{"compound": "Ag2BiNi2(AsO4)3", "space_group": "I41/acd", "system": "temperature: 300", "method": "r²SCAN+U", "remark": "without scattering by spins", "largest principal value of the r2SCAN+U BTE lattice thermal conductivity tensor at 300 K [W/m-K]": 1.72, "κ_l,avg (300 K, isotopically pure, BTE, r²SCAN+U) [W/m-K]": 1.66, "lattice thermal conductivity along the a axis at 300 K from the Boltzmann transport equation with r2SCAN+U [W/m-K]": 1.72, "b-axis κ_L at 300 K from the phonon BTE with r2SCAN+U [W/m-K]": 1.72, "r²SCAN+U Boltzmann transport lattice thermal conductivity κ_lat along [001] at 300 K [W/m-K]": 1.54}
{"compound": "Co2VO4 (cobalt vanadium oxide)", "space_group": "P41", "system": "temperature: 300", "method": "r²SCAN+U", "remark": "without scattering by spins", "largest principal value of the r2SCAN+U BTE lattice thermal conductivity tensor at 300 K [W/m-K]": 11.43, "κ_l,avg (300 K, isotopically pure, BTE, r²SCAN+U) [W/m-K]": 10.98, "lattice thermal conductivity along the a axis at 300 K from the Boltzmann transport equation with r2SCAN+U [W/m-K]": 10.75, "b-axis κ_L at 300 K from the phonon BTE with r2SCAN+U [W/m-K]": 10.75, "r²SCAN+U Boltzmann transport lattice thermal conductivity κ_lat along [001] at 300 K [W/m-K]": 11.43}
{"compound": "V6Si2O13", "space_group": "P-1", "system": "temperature: 300", "method": "r²SCAN+U", "remark": "without scattering by spins", "largest principal value of the r2SCAN+U BTE lattice thermal conductivity tensor at 300 K [W/m-K]": 18.86, "κ_l,avg (300 K, isotopically pure, BTE, r²SCAN+U) [W/m-K]": 15.33, "lattice thermal conductivity along the a axis at 300 K from the Boltzmann transport equation with r2SCAN+U [W/m-K]": 18.78, "b-axis κ_L at 300 K from the phonon BTE with r2SCAN+U [W/m-K]": 18.45, "r²SCAN+U Boltzmann transport lattice thermal conductivity κ_lat along [001] at 300 K [W/m-K]": 9.65}
{"compound": "ZnFeGaO4 (zinc iron gallium oxide)", "space_group": "Imma", "system": "temperature: 300", "method": "r²SCAN+U", "remark": "without scattering by spins", "largest principal value of the r2SCAN+U BTE lattice thermal conductivity tensor at 300 K [W/m-K]": 20.40, "κ_l,avg (300 K, isotopically pure, BTE, r²SCAN+U) [W/m-K]": 20.11, "lattice thermal conductivity along the a axis at 300 K from the Boltzmann transport equation with r2SCAN+U [W/m-K]": 19.55, "b-axis κ_L at 300 K from the phonon BTE with r2SCAN+U [W/m-K]": 19.58, "r²SCAN+U Boltzmann transport lattice thermal conductivity κ_lat along [001] at 300 K [W/m-K]": 20.40}
{"compound": "NaNiCr(PO4)2", "space_group": "Cm", "system": "temperature: 300", "method": "r²SCAN+U", "remark": "without scattering by spins", "largest principal value of the r2SCAN+U BTE lattice thermal conductivity tensor at 300 K [W/m-K]": 5.51, "κ_l,avg (300 K, isotopically pure, BTE, r²SCAN+U) [W/m-K]": 4.57, "lattice thermal conductivity along the a axis at 300 K from the Boltzmann transport equation with r2SCAN+U [W/m-K]": 5.02, "b-axis κ_L at 300 K from the phonon BTE with r2SCAN+U [W/m-K]": 5.20, "r²SCAN+U Boltzmann transport lattice thermal conductivity κ_lat along [001] at 300 K [W/m-K]": 3.35}
{"compound": "CuCrO2", "space_group": "P63/mmc", "system": "temperature: 300, grain: 100", "method": "r²SCAN+U", "remark": "without scattering by spins", "largest principal value of the r2SCAN+U BTE lattice thermal conductivity tensor at 300 K [W/m-K]": 78.49, "κ_l,avg (300 K, isotopically pure, BTE, r²SCAN+U) [W/m-K]": 70.80, "lattice thermal conductivity along the a axis at 300 K from the Boltzmann transport equation with r2SCAN+U [W/m-K]": 64.17, "b-axis κ_L at 300 K from the phonon BTE with r2SCAN+U [W/m-K]": 64.17, "r²SCAN+U Boltzmann transport lattice thermal conductivity κ_lat along [001] at 300 K [W/m-K]": 78.49, "measured": "CuCrO2 (R-3m): thermal conductivity 5.5 W/(m K) (polycrystal, 300 K)"}
{"compound": "layered LiCrO2", "space_group": "R-3m", "system": "temperature: 300", "method": "r²SCAN+U", "remark": "without scattering by spins", "largest principal value of the r2SCAN+U BTE lattice thermal conductivity tensor at 300 K [W/m-K]": 20.10, "κ_l,avg (300 K, isotopically pure, BTE, r²SCAN+U) [W/m-K]": 15.41, "lattice thermal conductivity along the a axis at 300 K from the Boltzmann transport equation with r2SCAN+U [W/m-K]": 20.10, "b-axis κ_L at 300 K from the phonon BTE with r2SCAN+U [W/m-K]": 20.10, "r²SCAN+U Boltzmann transport lattice thermal conductivity κ_lat along [001] at 300 K [W/m-K]": 5.29}
{"compound": "Ag2Ni3Mn3FePd(AsO4)2(PO4)4", "space_group": "C2", "system": "temperature: 300", "method": "r²SCAN+U", "remark": "without scattering by spins", "largest principal value of the r2SCAN+U BTE lattice thermal conductivity tensor at 300 K [W/m-K]": 1.56, "κ_l,avg (300 K, isotopically pure, BTE, r²SCAN+U) [W/m-K]": 1.33, "lattice thermal conductivity along the a axis at 300 K from the Boltzmann transport equation with r2SCAN+U [W/m-K]": 1.51, "b-axis κ_L at 300 K from the phonon BTE with r2SCAN+U [W/m-K]": 1.13, "r²SCAN+U Boltzmann transport lattice thermal conductivity κ_lat along [001] at 300 K [W/m-K]": 1.29}
{"compound": "MoBO3", "space_group": "R-3c", "system": "temperature: 300", "method": "r²SCAN+U", "remark": "without scattering by spins", "largest principal value of the r2SCAN+U BTE lattice thermal conductivity tensor at 300 K [W/m-K]": 39.18, "κ_l,avg (300 K, isotopically pure, BTE, r²SCAN+U) [W/m-K]": 40.65, "lattice thermal conductivity along the a axis at 300 K from the Boltzmann transport equation with r2SCAN+U [W/m-K]": 39.18, "b-axis κ_L at 300 K from the phonon BTE with r2SCAN+U [W/m-K]": 39.18, "r²SCAN+U Boltzmann transport lattice thermal conductivity κ_lat along [001] at 300 K [W/m-K]": 34.41}
{"compound": "FeGeO3", "space_group": "P-1", "system": "temperature: 300", "method": "r²SCAN+U", "remark": "without scattering by spins", "largest principal value of the r2SCAN+U BTE lattice thermal conductivity tensor at 300 K [W/m-K]": 15.84, "κ_l,avg (300 K, isotopically pure, BTE, r²SCAN+U) [W/m-K]": 10.82, "lattice thermal conductivity along the a axis at 300 K from the Boltzmann transport equation with r2SCAN+U [W/m-K]": 15.56, "b-axis κ_L at 300 K from the phonon BTE with r2SCAN+U [W/m-K]": 10.66, "r²SCAN+U Boltzmann transport lattice thermal conductivity κ_lat along [001] at 300 K [W/m-K]": 6.26}
{"compound": "Mg4VO5", "space_group": "R-3m", "system": "temperature: 300", "method": "r²SCAN+U", "remark": "without scattering by spins", "largest principal value of the r2SCAN+U BTE lattice thermal conductivity tensor at 300 K [W/m-K]": 31.20, "κ_l,avg (300 K, isotopically pure, BTE, r²SCAN+U) [W/m-K]": 29.84, "lattice thermal conductivity along the a axis at 300 K from the Boltzmann transport equation with r2SCAN+U [W/m-K]": 31.20, "b-axis κ_L at 300 K from the phonon BTE with r2SCAN+U [W/m-K]": 31.20, "r²SCAN+U Boltzmann transport lattice thermal conductivity κ_lat along [001] at 300 K [W/m-K]": 19.62}
{"compound": "Ba2MoO5 (barium molybdenum oxide)", "space_group": "P212121", "system": "temperature: 300", "method": "r²SCAN+U", "largest principal value of the r2SCAN+U BTE lattice thermal conductivity tensor at 300 K [W/m-K]": 1.73, "κ_l,avg (300 K, isotopically pure, BTE, r²SCAN+U) [W/m-K]": 1.35, "four-phonon scattering fraction for heat-carrying modes at 300 K from the Boltzmann transport equation with r2SCAN+U [%]": 7.0, "MFP above which phonons contribute half of κ_L at 300 K from the Boltzmann transport equation with r²SCAN+U [nm]": 14.0, "lattice thermal conductivity along the a axis at 300 K from the Boltzmann transport equation with r2SCAN+U [W/m-K]": 1.16, "b-axis κ_L at 300 K from the phonon BTE with r2SCAN+U [W/m-K]": 1.73}
{"compound": "RhWO4", "space_group": "Cmmm", "system": "temperature: 300", "method": "r²SCAN+U", "remark": "without scattering by spins", "largest principal value of the r2SCAN+U BTE lattice thermal conductivity tensor at 300 K [W/m-K]": 74.63, "κ_l,avg (300 K, isotopically pure, BTE, r²SCAN+U) [W/m-K]": 43.23, "lattice thermal conductivity along the a axis at 300 K from the Boltzmann transport equation with r2SCAN+U [W/m-K]": 23.79, "b-axis κ_L at 300 K from the phonon BTE with r2SCAN+U [W/m-K]": 30.04, "r²SCAN+U Boltzmann transport lattice thermal conductivity κ_lat along [001] at 300 K [W/m-K]": 74.63}
{"compound": "MgVO2 (magnesium vanadium oxide)", "space_group": "R-3m", "system": "temperature: 300", "method": "r²SCAN+U", "remark": "without scattering by spins", "largest principal value of the r2SCAN+U BTE lattice thermal conductivity tensor at 300 K [W/m-K]": 32.75, "κ_l,avg (300 K, isotopically pure, BTE, r²SCAN+U) [W/m-K]": 32.73, "lattice thermal conductivity along the a axis at 300 K from the Boltzmann transport equation with r2SCAN+U [W/m-K]": 29.99, "b-axis κ_L at 300 K from the phonon BTE with r2SCAN+U [W/m-K]": 29.99, "r²SCAN+U Boltzmann transport lattice thermal conductivity κ_lat along [001] at 300 K [W/m-K]": 32.75}
{"compound": "Cs4KNiO4 (cesium potassium nickel oxide)", "space_group": "P21/c", "system": "temperature: 300", "method": "r²SCAN+U", "remark": "without scattering by spins", "largest principal value of the r2SCAN+U BTE lattice thermal conductivity tensor at 300 K [W/m-K]": 0.54, "κ_l,avg (300 K, isotopically pure, BTE, r²SCAN+U) [W/m-K]": 0.42, "lattice thermal conductivity along the a axis at 300 K from the Boltzmann transport equation with r2SCAN+U [W/m-K]": 0.32, "b-axis κ_L at 300 K from the phonon BTE with r2SCAN+U [W/m-K]": 0.42, "r²SCAN+U Boltzmann transport lattice thermal conductivity κ_lat along [001] at 300 K [W/m-K]": 0.53}
{"compound": "FeSbO4", "space_group": "Cmmm", "system": "temperature: 300", "method": "r²SCAN+U", "remark": "without scattering by spins", "largest principal value of the r2SCAN+U BTE lattice thermal conductivity tensor at 300 K [W/m-K]": 41.83, "κ_l,avg (300 K, isotopically pure, BTE, r²SCAN+U) [W/m-K]": 29.40, "lattice thermal conductivity along the a axis at 300 K from the Boltzmann transport equation with r2SCAN+U [W/m-K]": 18.18, "b-axis κ_L at 300 K from the phonon BTE with r2SCAN+U [W/m-K]": 27.54, "r²SCAN+U Boltzmann transport lattice thermal conductivity κ_lat along [001] at 300 K [W/m-K]": 41.83}